DFT results

compound & space group & case & functional & remark & result & lab value \\
\hline
α-silicon nitride & - & - & LDA & - & calculated band gap E_g 4.63 eV & optical gap 5.6 eV (powder, diffuse reflectance edge) \\
Ti3Ge & I4/mmm & - & PET-OMat-S (machine-learned potential) & - & Hill shear modulus 50.28 GPa; polycrystalline Young's modulus (Hill) 131.4 GPa; C11 149.9 GPa; C12 100.9 GPa; C13 92.64 GPa; C33 150.6 GPa & - \\
Y3InS6 & R3 & - & SevenNet-0 (machine-learned potential) & - & average volume per atom 25.0 Å³ per atom & - \\
Zn3S2Se & R3m & under biaxial strain of +4.5% in the (0001) plane & optPBE-vdW & - & E(ε) − E(0) 31.56 meV atom⁻¹; average in-plane stress (σ_xx + σ_yy)/2 (tensile > 0) 4.962 GPa & - \\
Li2CdSnTe4 & I-42m & - & r2SCAN & doubtful & m_e* 0.17 m0 & - \\
Sc5AlN6 & Pmmm & - & DD-RSH-CAM & - & calculated E_g (direct) 1.401 eV & - \\
FeIr3 & P4/mmm & under biaxial strain of +2.4% in the (110) plane & PBEsol+DMFT & - & largest screened d-shell local moment in the paramagnetic phase 1.096 μ_B; instantaneous d-shell moment (maximum over sites) 2.151 μ_B; effective mass enhancement 1.567 & - \\
Na2CdCl4 & Cmmm & - & r2SCAN & - & mass density 2.848 g cm⁻³; mean nearest-neighbor separation 2.687 Å; cell length a 7.972 Å; cell length b 11.23 Å; c 3.908 Å; mean first-shell distance ⟨R⟩ for the Cl site 2.752 Å & - \\
MgMoPt6 & P4/mmm & - & PBEsol & - & density of states within about 0.2 eV of the Fermi energy 0.662 states/eV per atom; Hill shear modulus 111.1 GPa; polycrystalline Young's modulus (Hill) 289.7 GPa; C11 360.5 GPa; C12 191.2 GPa; C13 192.2 GPa & - \\
InGa2AlSb4 & P3m1 & - & PET-MAD-S 1.6 (machine-learned potential) & - & C44 21.13 GPa; polycrystalline Poisson's ratio ν (Hill average) 0.266; estimated Vickers hardness (empirical correlation) 3.960 GPa; polycrystalline longitudinal elastic wave velocity v_l 3.968 km/s; transverse elastic wave velocity in the polycrystal 2.241 km/s; Debye temperature Θ_D from the average sound velocity 237.4 K & - \\
BaSrICl3 & R3m & - & r2SCAN & without LO-TO splitting & highest phonon wavenumber at q = 0 (without LO–TO splitting) 189 cm⁻¹ & - \\
BaTl2 & Imma & - & PBEsol & - & mass density 9.178 g cm⁻³; mean nearest-neighbor separation 3.223 Å; cell length a 5.344 Å; cell length b 8.447 Å; c 8.754 Å; average of the 4 shortest interatomic distances from the Tl site 3.090 Å & - \\
Hf3ZrO & Pm-3m & - & PBEsol & - & average volume per atom 17.8 Å³ per atom & - \\
Ru3PdAl4 & Im-3m & - & PET-OMAD-S (machine-learned potential) & - & bulk modulus 195 GPa & - \\
BaBe2N2 & I4/mcm & - & PBEsol & - & Hill shear modulus 62.43 GPa; polycrystalline Young's modulus (Hill) 156.3 GPa; C11 234.1 GPa; C12 140.0 GPa; C13 33.67 GPa & - \\
SrCl4 & P-1 & - & r2SCAN & without LO-TO splitting & highest phonon wavenumber at q = 0 (without LO–TO splitting) 377 cm⁻¹ & - \\
Ga3SeP2 & Immm & - & r2SCAN & - & softest optical mode frequency at q = 0 (negative if unstable) 35.30 cm⁻¹ & - \\
Ag2Rh5 & I4/mmm & +3% strain along the [001] axis, no transverse cell relaxation & r2SCAN & without LO-TO splitting & highest phonon wavenumber at q = 0 (without LO–TO splitting) 218 cm⁻¹ & - \\
YGaAl2N4 & Pmm2 & +3.6% uniaxial strain along [010] & PBEsol & - & softest optical mode frequency at q = 0 (negative if unstable) 135.6 cm⁻¹; ε_∞ (isotropic average) 6.051; direction-averaged n(0) 2.460 & - \\
La2Rh2AlSi & P4mm & - & HISS & - & softest optical mode frequency at q = 0 (negative if unstable) 98.68 cm⁻¹ & - \\
Zn8Sn3GeO16 & Cm & - & HSE06 & - & calculated band gap E_g 2.04 eV & - \\
MgCu2SiSe3Te & Cm & - & r2SCAN & - & cell length a 8.219 Å; cell length b 8.181 Å; c 6.846 Å; mass density 4.847 g cm⁻³; mean nearest-neighbor separation 2.399 Å; angle β between the conventional lattice vectors a and c 125.9 deg & - \\
Cu2MnSiSe2Te2 & Fmm2 & - & r2SCAN & - & average volume per atom 24.3 Å³ per atom & - \\
stannite Ag2CdGeSe4 & I-42m & - & PET-MAD-S 1.6 (machine-learned potential) & without LO-TO splitting & highest phonon wavenumber at q = 0 (without LO–TO splitting) 260 cm⁻¹ & - \\